DFT results

Crystal & Symmetry & observed & Theory & Remark & Result \\
\hline
rhombohedral ScNaSe$_{2}$ & R3m & - & r2SCAN & - & density 3.668 g/cm³; mean distance to the nearest neighbour 2.730 Å; lattice constant a 3.940 Å; lattice constant c 22.82 Å; mean distance from the Na site to its 4 nearest neighbours 2.875 Å \\
AlSiSe & R-3m & - & r2SCAN+rVV10 & - & density 3.168 g/cm³; mean distance to the nearest neighbour 2.408 Å; lattice constant a 3.803 Å; lattice constant c 33.65 Å; mean distance from the Se site to its 3 nearest neighbours 2.456 Å \\
Ba2CaB2Se4S2 & P-1 & - & HSE06 & - & density 4.072 g/cm³; mean distance to the nearest neighbour 2.224 Å; lattice constant a 6.740 Å; lattice constant b 6.812 Å; lattice constant c 8.208 Å; mean distance from S to its nearest neighbour 1.801 Å \\
BaPt4Al & F-43m & - & r2SCAN & - & density 13.61 g/cm³; mean distance to the nearest neighbour 2.872 Å; lattice constant a 7.725 Å; mean distance from the Al site to its 16 nearest neighbours 3.236 Å \\
WTaAl6 & C2/m & - & r2SCAN & - & density 7.161 g/cm³; mean distance to the nearest neighbour 2.689 Å; lattice constant a 9.194 Å; lattice constant b 3.848 Å; lattice constant c 7.579 Å; β of the conventional cell 114.3 ° \\
Ga2Al2As3P & Fmm2 & - & r2SCAN & - & density 4.202 g/cm³; mean distance to the nearest neighbour 2.407 Å; lattice constant a 7.951 Å; lattice constant b 7.952 Å; lattice constant c 11.23 Å; mean distance from the P site to its 4 nearest neighbours 2.382 Å \\
tetragonal ZrVRu$_{2}$ & P4/mmm & - & PBEsol & - & density 9.512 g/cm³; mean distance to the nearest neighbour 2.634 Å; lattice constant a 3.018 Å; lattice constant c 6.597 Å; mean distance from the V site to its 8 nearest neighbours 2.565 Å \\
monoclinic Na$_{2}$CdSnSTe$_{3}$ & Cm & - & PBEsol & - & density 4.496 g/cm³; mean distance to the nearest neighbour 2.663 Å; lattice constant a 8.317 Å; lattice constant b 8.842 Å; lattice constant c 7.466 Å; β of the conventional cell 111.4 ° \\
monoclinic zinc metagermanate & C2/m & - & r2SCAN & - & density 5.904 g/cm³; mean distance to the nearest neighbour 1.848 Å; lattice constant a 12.36 Å; lattice constant b 2.981 Å; lattice constant c 5.886 Å; β of the conventional cell 105.2 ° \\
RhInO4 & P21/c & - & r2SCAN & - & density 6.726 g/cm³; mean distance to the nearest neighbour 1.961 Å; lattice constant a 5.658 Å; lattice constant b 4.725 Å; lattice constant c 5.497 Å; β of the conventional cell 108.8 ° \\
KNdSe2 & R-3m & a = 4.313 Å (single crystal, 300 K, single-crystal X-ray diffraction) & PBEsol & - & density 4.755 g/cm³; mean distance to the nearest neighbour 3.019 Å; lattice constant a 4.283 Å; lattice constant c 22.51 Å; mean distance from the Nd site to its 6 nearest neighbours 2.925 Å \\
Mn5Pd & P4/mmm & - & PBEsol & doubtful & density 9.152 g/cm³; mean distance to the nearest neighbour 2.468 Å; lattice constant a 2.573 Å; lattice constant c 10.44 Å; mean distance from the Mn site to its 12 nearest neighbours 2.519 Å \\